Q: What does DFT (PBEsol) give for monoclinic Ag2Te2S (C2/m)?
A: The mean atomic volume is 26.1 Å³/atom.

Task: estimate the rVV10 result for triclinic C25H20BrNO3 (P1) (at p = 1.5 GPa).
Answer: mean atomic volume 9.3 Å³/atom
As measured, C25H20BrNO3 (P1) at ambient pressure has a volume of 10.47 Å³/atom (123 K, diffraction).

Task: estimate the Stillinger-Weber (force field) result for rhombohedral HgCd7S7Se (R3m).
Answer: mean atomic volume 25.2 Å³/atom

Q: What does r2SCAN meta-GGA give for tetragonal Ru2CoNiAl4 intermetallic (P4/mmm) (P4/mmm ordering, 33% unlike pairs)?
A: The mean atomic volume is 12.5 Å³/atom.